Calculated properties

- hexagonal Gd2O3 [P-3m1]: an estimate of Ce³⁺'s light (PBEsol ΔSCF and a learned potential's force constants) Ce(III) luminescence Stokes shift (est.) 0.10 eV, est. emission FWHM per band (Ce³⁺ doublet, 300 K) 134 meV
- orthorhombic SrAl2Se4 [Cccm]: an estimate of Ce³⁺'s light (r²SCAN+U ΔSCF and a learned potential's force constants) Ce(III) luminescence Stokes shift (est.) 0.04 eV, est. emission FWHM per band (Ce³⁺ doublet, 300 K) 79 meV
- orthorhombic Y2ZnS4 [Pnma]: an estimate of Ce³⁺'s light (PBEsol ΔSCF and a learned potential's force constants) Ce(III) luminescence Stokes shift (est.) 0.29 eV, est. emission FWHM per band (Ce³⁺ doublet, 300 K) 209 meV
- monoclinic BaTe2F10 [C2/c]: an estimate of Ce³⁺'s light (PBEsol ΔSCF and a learned potential's force constants) Ce(III) luminescence Stokes shift (est.) 0.57 eV, est. emission FWHM per band (Ce³⁺ doublet, 300 K) 297 meV
- Ba2La(CO3)3F [P21/m]: an estimate of Ce³⁺'s light (r²SCAN+U ΔSCF and a learned potential's force constants) Ce(III) luminescence Stokes shift (est.) 0.44 eV, est. emission FWHM per band (Ce³⁺ doublet, 300 K) 262 meV
- hexagonal Sr3SbBO3 [P6_3/mmc]: an estimate of Ce³⁺'s light (r²SCAN+U ΔSCF and a learned potential's force constants) Ce(III) luminescence Stokes shift (est.) 0.07 eV, est. emission FWHM per band (Ce³⁺ doublet, 300 K) 107 meV
- orthorhombic KLuZnSe3 [Cmcm]: an estimate of Ce³⁺'s light (r²SCAN+U ΔSCF and a learned potential's force constants) Ce(III) luminescence Stokes shift (est.) 0.10 eV, est. emission FWHM per band (Ce³⁺ doublet, 300 K) 124 meV
- monoclinic K2TlGdI6 [P2_1/c]: an estimate of Ce³⁺'s light (PBEsol ΔSCF and a learned potential's force constants) Ce(III) luminescence Stokes shift (est.) 0.15 eV, est. emission FWHM per band (Ce³⁺ doublet, 300 K) 146 meV